{"compound": "orthorhombic Zr2Ni2Sn", "space_group": "Cmmm", "system": "+1.5% biaxial strain in the (010) plane", "method": "SevenNet-l3i5 (machine-learned potential)", "remark": "without LO-TO splitting", "maximum zone-center phonon frequency (no LO-TO splitting) [cm⁻¹]": 231}
{"compound": "orthorhombic RuRh3", "space_group": "Cmmm", "method": "PBEsol", "remark": "without LO-TO splitting", "maximum zone-center phonon frequency (no LO-TO splitting) [cm⁻¹]": 241}
{"compound": "tetragonal MnGaSi", "space_group": "I4/mmm", "system": "-2% biaxial strain in the (001) plane", "method": "PBEsol+DMFT", "largest long-lived d-shell local moment in the paramagnetic state [μ_B]": 0.287, "largest instantaneous d-shell magnetic moment [μ_B]": 1.805, "ratio of the quasiparticle effective mass to the band mass": 1.295}
{"compound": "trigonal RbAu3S2", "space_group": "P-3m1", "method": "mBEEF", "heat of formation [eV/atom]": -0.6}
{"compound": "InAg2Bi", "space_group": "Pmmn", "method": "SevenNet-0 (machine-learned potential)", "remark": "doubtful: it relaxed to a cell whose proportions differ from the given one's by over 8%", "atomic volume [Å^3/atom]": 25}
{"compound": "rhombohedral Cu2TeBr6", "space_group": "R-3", "method": "vdW-DF2", "atomic volume [Å^3/atom]": 32}
{"compound": "Pb3Si2C3", "space_group": "Fmm2", "method": "BEEF-vdW", "atomic volume [Å^3/atom]": 21}
{"compound": "Mg4ZnS2Se3", "space_group": "Imm2", "system": "+1.5% biaxial strain in the (001) plane", "method": "HSE06", "computed lowest direct band-gap energy E_dir [eV]": 3.578}
{"compound": "SrYO4", "space_group": "Cm", "method": "PBEsol", "heat of formation [eV/atom]": -2.4}
{"compound": "monoclinic FePt2Ni2", "space_group": "C2/m", "method": "HSE06", "computed band gap Eg [eV]": 0.0}
{"compound": "orthorhombic KBa2AsO5", "space_group": "Immm", "method": "r²SCAN", "CBM effective mass [m_e]": 0.53}
{"compound": "Pb2SSe", "space_group": "I-42d", "method": "TASK", "remark": "doubtful", "harmonic average of the effective mass of holes over crystal directions [m_e]": 0.691}
{"compound": "tetragonal ordered In2Sb0.5P0.5Bi", "space_group": "I-4", "system": "+2% biaxial strain in the (001) plane", "method": "HSE06", "computed band gap Eg [eV]": 0.0}
{"compound": "trigonal CuYSe2", "space_group": "P3m1", "method": "PBEsol", "atomic volume [Å^3/atom]": 25}
{"compound": "monoclinic ordered Cs0.5K1.5AgAs", "space_group": "Pm", "method": "PBEsol", "transverse sound velocity vt of the polycrystalline aggregate [km/s]": 1.519, "Debye characteristic temperature from elastic data [K]": 161.4}
{"compound": "orthorhombic ordered Cs0.5Rb0.25K0.25I", "space_group": "Cmmm", "method": "LDA", "Hill-averaged shear modulus GH [GPa]": 7.34, "aggregate Young's modulus Y (VRH) [GPa]": 19.46, "highest Γ-point phonon frequency of the simulation cell [cm⁻¹]": 111.1, "Voigt-Reuss-Hill Poisson ratio ν_VRH": 0.326, "polycrystalline longitudinal elastic wave velocity vl [km/s]": 2.656, "transverse sound velocity vt of the polycrystalline aggregate [km/s]": 1.349}
{"compound": "MgYPt2", "space_group": "Fm-3m", "method": "HISS", "atomic volume [Å^3/atom]": 19}
{"compound": "trigonal HfW2O8", "space_group": "P-3m1", "system": "+0.8% biaxial strain in the (0001) plane", "method": "HSE06+D3", "unit-cell edge length a [Å]": 5.890, "c lattice constant [Å]": 6.096, "ρ [g/cm³]": 6.112, "mean distance to the closest neighbouring atom [Å]": 1.791, "shortest W–neighbor distance in the first coordination shell [Å]": 1.718, "largest W–ligand distance in the first coordination shell [Å]": 1.796}
{"compound": "monoclinic La3Y2LuSb3As3", "space_group": "Cm", "method": "PBEsol", "near-Fermi-level density of states (DOS, window half-width ≈ 0.4 eV) [states/eV per atom]": 0.194, "Hill-averaged shear modulus GH [GPa]": 38.34, "aggregate Young's modulus Y (VRH) [GPa]": 96.90, "Voigt-Reuss-Hill Poisson ratio ν_VRH": 0.264, "polycrystalline longitudinal elastic wave velocity vl [km/s]": 4.228, "transverse sound velocity vt of the polycrystalline aggregate [km/s]": 2.396}
{"compound": "cubic Cs2LiInCl6", "space_group": "Fm-3m", "system": "at 1 GPa", "method": "rev-vdW-DF2", "atomic volume [Å^3/atom]": 27, "measured": "Cs2LiInCl6 (R-3m) at ambient pressure: volume 28.02 Å³/atom (diffraction)"}
{"compound": "Fe3Co4Ge", "space_group": "P4/mmm", "system": "at 8 GPa", "method": "PBEsol", "near-Fermi-level density of states (DOS, window half-width ≈ 0.2 eV) [states/eV per atom]": 0.790, "spin polarization P close to the Fermi level [%]": -52.84, "maximum site-projected spin moment [μ_B]": 2.755}
{"compound": "orthorhombic ordered Ge1.5Si1.5C", "space_group": "Pmm2", "system": "at 6 GPa", "method": "SevenNet-0 (machine-learned potential)", "remark": "doubtful: it relaxed to a cell whose proportions differ from the given one's by over 8%", "lowest Γ-point phonon frequency excluding acoustic modes (imaginary reported as negative) [cm⁻¹]": 80.89}
{"compound": "tetragonal AlCo2Ni", "space_group": "P4/mmm", "method": "PBEsol", "total magnetic moment per atom [μB per atom]": 0.7}
{"compound": "tetragonal AgMn2GaTe4", "space_group": "I-42m", "system": "on the lattice of AgMn2InTe4", "method": "r²SCAN", "remark": "without LO-TO splitting", "maximum zone-center phonon frequency (no LO-TO splitting) [cm⁻¹]": 186}
{"compound": "gamma′-Pt3Al", "system": "-2.25% uniaxial strain along [111]", "method": "PBEsol", "remark": "without LO-TO splitting", "maximum zone-center phonon frequency (no LO-TO splitting) [cm⁻¹]": 241}
{"compound": "rhombohedral TiNb4", "space_group": "R-3m", "method": "HSE06", "heat of formation [eV/atom]": 0.0}
{"compound": "cubic Ti3Cu", "space_group": "Fm-3m", "method": "LAK", "remark": "doubtful: the cells may be in different spin or electronic states, so their differences needn't come from the stated change", "atomic volume [Å^3/atom]": 17, "measured": "Ti3Cu (P4/mmm): volume 15.53 Å³/atom (diffraction)"}
{"compound": "SnSe2", "space_group": "R-3m", "system": "at 1.5 GPa", "method": "vdW-DF3-opt1", "atomic volume [Å^3/atom]": 25, "measured": "SnSe2 (P-3m1) at ambient pressure: volume 25.73 Å³/atom (diffraction)"}
{"compound": "rhombohedral In2Ga3AsBi4", "space_group": "R3m", "method": "r²SCAN", "heat of formation [eV/atom]": 0.0}
{"compound": "trigonal SrCa2As2", "space_group": "P-3m1", "method": "optB88-vdW", "harmonic average of the effective mass of holes over crystal directions [m_e]": 0.519, "Hill-averaged shear modulus GH [GPa]": 22.36, "aggregate Young's modulus Y (VRH) [GPa]": 56.38, "elastic stiffness c11 [GPa]": 71.17, "elastic stiffness c12 [GPa]": 31.37}
{"compound": "rhombohedral NaYSe2", "space_group": "R-3m", "method": "AM05", "computed lowest direct band-gap energy E_dir [eV]": 2.708}
{"compound": "tetragonal Cs2MgH4", "space_group": "I4/mmm", "method": "DD-RSH-CAM", "computed band gap Eg [eV]": 5.2}